Simulation summary

GaInO₆Sc₂ in P-3m1, -3% axial strain along [0001] at fixed cross-section
functional: DFT (r2SCAN)
remark: without LO-TO splitting
highest optical phonon frequency at Γ: 696 cm-1

Ca₄ClIN₂ in P-6m2, at p = 8 GPa
functional: DFT (r2SCAN)
atomic volume: 19 Å³ per atom

AgAl₂CuTe₄ in I-4, (100) biaxial strain, ε = +3%
functional: r2SCAN+rVV10+SOC
strain energy: 9.457 meV atom⁻¹
mean in-plane stress σ_∥ (positive = tensile): 1.721 GPa

CsKSSb₂SeTe₂ in P1
functional: DFT (PBEsol)
bulk elastic modulus: 12 GPa

NiO₃Si in R-3, uniaxial strain ∥ [0001]: -0.75%
functional: WC
maximum local spin moment: 1.579 Bohr magnetons

NbNiSn in P6₃/mmc
functional: PET-OMat-S (machine-learned potential)
remark: without LO-TO splitting
highest optical phonon frequency at Γ: 226 cm-1

BaMgSr₂ in Fm-3m
functional: vdW-DF3-opt2
min. optical phonon freq. at Γ (imag. as negative): 80.80 cm-1

ZrPdSn in P63mc
functional: PET-OMAD-S (machine-learned potential)
atomic volume: 20 Å³ per atom
measured: ZrPdSn (F-43m): volume = 21.05 Å³/atom (diffraction)

SSc₂Se₃Y₂ in Pm
functional: r2SCAN+rVV10
atomic volume: 21 Å³ per atom

CdLa₃O in Pm-3m, uniaxial strain ∥ [110]: +2%
functional: HSE12s
min. optical phonon freq. at Γ (imag. as negative): 73.31 cm-1

Mg₃Pd₄Zr in P4/mmm
functional: PET-OMat-S (machine-learned potential)
G_VRH: 20.79 GPa
polycrystalline Young's modulus (Hill): 58.17 GPa
elastic stiffness coefficient c11: 99.34 GPa
elastic stiffness coefficient c12: 95.84 GPa
elastic stiffness coefficient c13: 89.67 GPa
elastic stiffness coefficient c33: 118.4 GPa

Al₄Ga₂N₅P in P3m1, (11-20) biaxial strain, ε = +1.5%
functional: hybrid DFT (HSE06)
electronic DOS in a window of about ±0.4 eV centered on the Fermi energy: 0.033 states/eV per atom
strain energy: 5.587 meV atom⁻¹
mean in-plane stress σ_∥ (positive = tensile): 5.084 GPa

K2CaZrS4 in P2/m
functional: DFT (PBEsol)
formation energy: -1.7 eV atom⁻¹

B3P2Sb in P3m1, +1% biaxial strain in the (0001) plane
functional: DFT (PBEsol)
min. optical phonon freq. at Γ (imag. as negative): 122.4 cm-1
mean phonon thermal conductivity κ_ph at a temperature of 300 K: 129.5 W m-1 K-1
300 K lattice thermal conductivity (LTC) transverse to the c axis: 158.9 W m-1 K-1
κ_L along the c axis at 300 K: 70.59 W m-1 K-1
direction-averaged lattice contribution to the thermal conductivity at 300 K with every element isotopically pure: 148.0 W m-1 K-1

AgNi₅ in P4/mmm
functional: OFR2
electronic DOS in a window of about ±0.2 eV centered on the Fermi energy: 1.333 states/eV per atom
spin polarisation in the vicinity of the Fermi level: -73.97 %
maximum local spin moment: 0.682 Bohr magnetons

ZnRu2B2 in P4/mbm, on the lattice of MgRu2B2
functional: r2SCAN+SOC
electronic DOS in a window of about ±0.2 eV centered on the Fermi energy: 0.376 states/eV per atom